First-principles data

As measured, Cu6Sn5 (C2/c) has a shear modulus of 32.68 GPa (293 K, from Young's modulus and Poisson's ratio measured in compression), a Young's modulus of 130 GPa (nanoindentation) and a Poisson's ratio of 0.31 (ultrasonic pulse-echo). When Cu6Sn5 (C2/c) is calculated with r2SCAN+D4, the modulus of elasticity in shear (isotropic) is 44.6 GPa, the tensile modulus (isotropic) is 116 GPa, the isotropic Poisson ratio ν is 0.303, the elastic stiffness c11 is 168 GPa, the elastic stiffness c12 is 66.7 GPa and the elastic stiffness c13 is 62.8 GPa. In the lab, FeO (Fm-3m) shows a shear modulus of 46.8 GPa (cubic, single crystal, isotropic average, zero-pressure intercept of linear fit below 4.7 GPa, GHz ultrasonic interferometry), a C11 of 217 GPa (cubic, single crystal, zero-pressure intercept of linear fit below 4.7 GPa, GHz ultrasonic interferometry) and a C12 of 121 GPa (wüstite, single crystal). We ran r2SCAN+U on rock-salt FeO and found that its modulus of elasticity in shear (isotropic) is 56.2 GPa, its tensile modulus (isotropic) is 151 GPa, its isotropic Poisson ratio ν is 0.342, its elastic stiffness c11 is 313 GPa, its elastic stiffness c12 is 122 GPa and its elastic stiffness c13 is 142 GPa. Experimentally, ZnKF3 (Pm-3m) has a shear modulus of 39.2 GPa (Voigt average of measured elastic constants), a Poisson's ratio of 0.289 (perovskite, 295 K, Hill average of measured single-crystal constants, ultrasonic pulse), a C11 of 134.5 GPa and a C12 of 52.7 GPa. When perovskite ZnKF3 is calculated with vdW-DF-cx, the modulus of elasticity in shear (isotropic) is 37.1 GPa, the tensile modulus (isotropic) is 95.7 GPa, the isotropic Poisson ratio ν is 0.291, the elastic stiffness c11 is 132 GPa, the elastic stiffness c12 is 48.3 GPa and the elastic stiffness c13 is 48.3 GPa. Experiment gives Nb2AlC (P63/mmc) a shear modulus of 117 GPa (polycrystal, ultrasonic speeds of sound), a Young's modulus of 286 GPa (polycrystal, ultrasonic speeds of sound) and a Poisson's ratio of 0.21 (polycrystal, ultrasonic speeds of sound). We ran vdW-DF3-opt2 on Nb2AlC MAX phase (P63/mmc) and found that its modulus of elasticity in shear (isotropic) is 118 GPa, its tensile modulus (isotropic) is 290 GPa, its isotropic Poisson ratio ν is 0.233, its elastic stiffness c11 is 321 GPa, its elastic stiffness c12 is 96.3 GPa and its elastic stiffness c13 is 123 GPa. Experiment gives TiEuO3 (Pm-3m) a Young's modulus of 280 GPa (from the resonant ultrasound elastic moduli of Li et al.), a C11 of 307.2 GPa (cubic perovskite, single crystal, 288 K, resonant ultrasound spectroscopy) and a C12 of 107.1 GPa (at 288 K, by resonant ultrasound spectroscopy, on a single crystal). When perovskite TiEuO3 (Pm-3m) is calculated with PBE, the modulus of elasticity in shear (isotropic) is 99.9 GPa, the tensile modulus (isotropic) is 252 GPa, the isotropic Poisson ratio ν is 0.262, the elastic stiffness c11 is 326 GPa, the elastic stiffness c12 is 102 GPa and the elastic stiffness c13 is 102 GPa. When scheelite-type MoBaO4 (I4_1/a) is calculated with vdW-DF2, the modulus of elasticity in shear (isotropic) is 24.9 GPa, the tensile modulus (isotropic) is 65.4 GPa, the isotropic Poisson ratio ν is 0.312, the elastic stiffness c11 is 89.4 GPa, the elastic stiffness c12 is 48.9 GPa and the elastic stiffness c13 is 41.3 GPa. Measurements on TlCl (Pm-3m) find a shear modulus of 9.2 GPa, a Young's modulus of 25 GPa, a Poisson's ratio of 0.33, a C11 of 40.1 GPa (single crystal) and a C12 of 15.3 GPa (single crystal). We ran revPBE on TlCl (Pm-3m) and found that its modulus of elasticity in shear (isotropic) is 4.73 GPa, its tensile modulus (isotropic) is 12.9 GPa, its isotropic Poisson ratio ν is 0.367, its elastic stiffness c11 is 33.9 GPa, its elastic stiffness c12 is 7.3 GPa and its elastic stiffness c13 is 7.3 GPa. We ran LDA on pyrochlore Ti2Yb2O7 and found that its modulus of elasticity in shear (isotropic) is 106 GPa, its tensile modulus (isotropic) is 270 GPa, its isotropic Poisson ratio ν is 0.280, its elastic stiffness c11 is 356 GPa, its elastic stiffness c12 is 130 GPa and its elastic stiffness c13 is 130 GPa. As measured, Fe (Im-3m) has a shear modulus of 81.4 GPa (polycrystal, 293 K, soft), a Young's modulus of 210 GPa (welded), a Poisson's ratio of 0.29 (Armco iron), a C11 of 228 GPa (single crystal, 298 K, adiabatic) and a C12 of 136 GPa (single crystal, 300 K). We ran r2SCAN+D4 on bcc Fe and found that its modulus of elasticity in shear (isotropic) is 67.9 GPa, its tensile modulus (isotropic) is 181 GPa, its isotropic Poisson ratio ν is 0.333, its elastic stiffness c11 is 230 GPa, its elastic stiffness c12 is 156 GPa and its elastic stiffness c13 is 156 GPa. When RbTi2P3O12 (R-3c) is calculated with vdW-DF2, the modulus of elasticity in shear (isotropic) is 55.7 GPa, the tensile modulus (isotropic) is 143 GPa, the isotropic Poisson ratio ν is 0.286, the elastic stiffness c11 is 159 GPa, the elastic stiffness c12 is 64.5 GPa and the elastic stiffness c13 is 92.5 GPa. When B1 MgS is calculated with B3LYP, the modulus of elasticity in shear (isotropic) is 51.8 GPa, the tensile modulus (isotropic) is 126 GPa, the isotropic Poisson ratio ν is 0.218, the elastic stiffness c11 is 131 GPa, the elastic stiffness c12 is 46.3 GPa and the elastic stiffness c13 is 46.3 GPa. When FeBaSi4O10 (P4/ncc) is calculated with r2SCAN+U, the modulus of elasticity in shear (isotropic) is 28.6 GPa, the tensile modulus (isotropic) is 77.4 GPa, the isotropic Poisson ratio ν is 0.355, the elastic stiffness c11 is 166 GPa, the elastic stiffness c12 is 97.4 GPa and the elastic stiffness c13 is 59.5 GPa.